At the HSE06 level, hexagonal Ga3Pd2 (P6_3/mmc) shows a calculated band-gap energy of 0.00 eV.

At the rev-vdW-DF2 level, orthorhombic WFeO4Cl (Pmmn) (↑↑↓↓ spin order) shows a calculated band-gap energy of 0.90 eV.

At the LMBJ level, CsCl-type MgO (at 16 gigapascals) shows a calculated band-gap energy of 5.80 eV. Experiment gives MgO (Fm-3m) at ambient pressure a band gap of 7.8 eV.

At the PBEsol level, triclinic AgV2O6 (P-1) (at 2 gigapascals) shows a calculated band-gap energy of 0.00 eV.

According to GW (G0W0 from r2SCAN), 10H-ZnS (P63mc) (+0.75% shear strain between [11-20] and [1-100]) (remark: doubtful: the k-mesh, or the interpolation on it, may be too coarse) has a calculated band-gap energy of 3.56 eV. In experiments on ZnS (phase not stated), the band gap is 3.8 eV (n-type).

At the r2SCAN level, ZnCdTe2 (P-4m2) (-3% uniaxial strain along [110]) shows a calculated band-gap energy of 1.29 eV.

According to rev-vdW-DF2, SnMo2S5Te (P3m1) has a calculated band-gap energy of 0.00 eV.

At the vdW-DF-cx level, orthorhombic Zn2AuCdY4 (Pmm2) shows a calculated band-gap energy of 0.00 eV.